Calculated properties

We ran r2SCAN+rVV10 on WC-type ZrSe in P-6m2 and found that its atomic volume is 20 Å3/atom.
We ran r²SCAN on TiV4W in F-43m and found that its D_calc is 8.44 g/cm³, its formation energy ΔE_cp relative to the most competing phases is 16 meV/atom, its cohesive energy per atom is 5.24 eV per atom and its total density of states (TDOS) at E_F is 1.68 per eV per atom.
When Fe4Co8GaSi3 in R-3m is calculated with r²SCAN, the ΔE_f is -0.4 eV per atom.
When Ag2CdSiTe2Se2 in C2 is calculated with ensemble Monte Carlo (on r2SCAN's valleys corrected by HSE06), the electron v_avg from x = 0 to 50 nm under an applied field of 20 kV/cm is 1.32 10⁷ cm/s and the electron drift velocity v_d at E = 20 kV/cm is 1.335 10⁷ cm/s.
When GeNbTe6 in Pm is calculated with r2SCAN+rVV10, the incompressibility is 32 GPa.
We ran HSE on Y5CuS4 in C2/m and found that its D_calc is 4.93 g/cm³ and its formation energy ΔE_cp relative to the most competing phases is 18 meV/atom.
We ran isotropic Eliashberg theory in r2SCAN on Li4CuGa3 in R3m (spin-orbit: if heavy) and found that its superconducting critical temperature T_c from the isotropic Eliashberg equations is 0.2 K.
We ran r²SCAN on BiBO3 (bismuth orthoborate) in P2_1/c and found that its theoretical bandgap energy is 3.7 eV.
We ran HSE on chalcopyrite CuGaTe2 in I-42d and found that its theoretical bandgap energy is 1.4 eV. Experiment gives CuGaTe2 (I-42d) a band gap of 1.23 eV (chalcopyrite).
We ran r²SCAN on pyrochlore lanthanum stannate and found that its ΔE_f is -2.8 eV per atom. Experimentally, it has a formation enthalpy of -3091 kJ/mol (drop solution calorimetry with the oxides' enthalpies).
When TeSe in P1 is calculated with Boltzmann equation in r2SCAN+rVV10, the ratio of coherence conductivity κ_c to total lattice thermal conductivity κ_L at 300 K (BTE with the r2SCAN functional) is 4.50 %, the ratio of κ_L in the most conductive direction to that in the least conductive at 300 K (Boltzmann transport, r²SCAN) is 2.73, the smallest eigenvalue of the κ_L tensor at 300 K (r2SCAN-BTE) is 0.93 W/(m·K), the average phonon broadening relative to mode frequency at 300 K from the BTE with the r2SCAN functional is 2.43 % and the average lattice thermal conductivity at 300 K (r2SCAN+rVV10) is 1.59 W/(m·K).
When WPt12 in Im-3 is calculated with r²SCAN, the ΔE_f is -0.1 eV per atom.
When stannite Cu2HgGeTe4 is calculated with r²SCAN, the theoretical bandgap energy is 0.0 eV.
We ran r²SCAN on inverse perovskite Sr3PbO and found that its ΔE_f is -1.7 eV per atom.
We ran r²SCAN on the CaAu2(031) surface in Imma and found that its surface energy γ is 0.9 J/m².
When the Tb2TeS2(111) surface in Pnma is calculated with r²SCAN, the surface energy γ is 0.6 J/m².
We ran r2SCAN+rVV10 on CdSc2O4 in Fd-3m and found that its maximum acousto-optic figure of merit M_2 for longitudinal waves is 1.00 10⁻¹⁵ s³/kg, its largest Brillouin scattering figure of merit n⁷p²/ρv is 26.4 10⁻⁹ m² s/kg, its pressure coefficient of the mean refractive index is -0.56 10⁻³ per GPa and its stress-optical constant C_max is 5.85 per TPa.
We ran HSE on ZrGeO4 (zirconium germanate) in I4_1/a and found that its theoretical min. direct gap is 5.96 eV and its theoretical SOC-corrected band gap is 5.80 eV.
When the (401) surface of Na3Cu2FeO6 in C2/m is calculated with r2SCAN+U, the surface energy γ is 1.1 J/m².
When the HfTiIr(110) surface in I4mm is calculated with r²SCAN, the E_vac − E_F is 4.1 eV.
We ran r²SCAN on BaCu2Ga in P6_3/mmc and found that its atomic volume is 22 Å3/atom.
When Y3RuO7 in C2221 is calculated with Boltzmann equation in r2SCAN (remark: without scattering by spins), the ratio of κ_L in the most conductive direction to that in the least conductive at 300 K (Boltzmann transport, r²SCAN) is 1.65, the smallest eigenvalue of the κ_L tensor at 300 K (r2SCAN-BTE) is 1.87 W/(m·K) and the average κ_L (r2SCAN, 300 K) is 2.29 W/(m·K).
We ran r²SCAN on Nd5Mg2 in C2/c and found that its ΔE_f is 0.0 eV per atom.
When Gd3Sb5O12 in I-43m is calculated with Meep, on r2SCAN with the gap of HSE06, the wire-grid polarisation extinction ratio for 193 nm light is 32.9 dB and the transmission of the wire grid at 193 nm is 29 %.
We ran r2SCAN+U on rhombohedral vanadium(III) sulfate and found that its incompressibility is 54 GPa.
We ran r²SCAN on ErV4Al8 in I4/mmm and found that its ΔE_f is -0.4 eV per atom.
We ran r²SCAN on the Sc5SbS4(011) surface in Immm and found that its surface energy γ is 0.7 J/m².
We ran r²SCAN on Sb3Te2 in R-3m and found that its D_calc is 6.43 g/cm³, its formation energy ΔE_cp relative to the most competing phases is 43 meV/atom, its cohesive energy per atom is 2.48 eV per atom and its total density of states (TDOS) at E_F is 0.50 per eV per atom.
When Ba2GdO4 in I4/mmm is calculated with r²SCAN, the D_calc is 6.35 g/cm³, the formation energy ΔE_cp relative to the most competing phases is 86 meV/atom, the cohesive energy per atom is 5.67 eV per atom and the total density of states (TDOS) at E_F is 0.65 per eV per atom.
We ran r²SCAN on C14 VBe2 in P63/mmc and found that its current spin polarization (I_maj − I_min)/(I_maj + I_min) is 0.00 %, its minimum directional plasma frequency is 2.76 eV, its highest Drude plasma frequency along any direction is 2.92 eV, its resistivity scaling figure of merit ρ_0 × λ is 15.4 10⁻¹⁶ Ω m², its minimum ρλ over the transport axes is 14.3 10⁻¹⁶ Ω m² and its resistivity × electron MFP, worst axis is 18.1 10⁻¹⁶ Ω m².
We ran r²SCAN on LaPd6Sn4 in P-6m2 and found that its atomic volume is 20 Å3/atom.
We ran r2SCAN+rVV10 on the LaB2O4Cl(001) surface in P-1 and found that its E_vac − E_VBM is 8.3 eV.